DFT results

[r2SCAN+rVV10] TaNbO5 in Pm, N substituting for O (next to 2 Ta), 1 in 20: calculated largest Eg near the Fermi energy = 1.350 eV, calculated E_LUMO − E_HOMO = 1.350 eV
[optB88-vdW] BaCd2P2 in P-3m1: calculated largest Eg near the Fermi energy = 0.694 eV, calculated E_LUMO − E_HOMO = 0.694 eV [experimental value: band gap 1.46 eV (powder, photoluminescence)]
[PBE] MgCd5S3Te3 in Pm, neutral S vacancy (VS) (next to 4 Cd), 24-site supercell: calculated largest Eg near the Fermi energy = 0.998 eV, calculated E_LUMO − E_HOMO = 0.998 eV
[r2SCAN] CdZnSeTe in R3m: calculated largest Eg near the Fermi energy = 1.172 eV, calculated E_LUMO − E_HOMO = 1.172 eV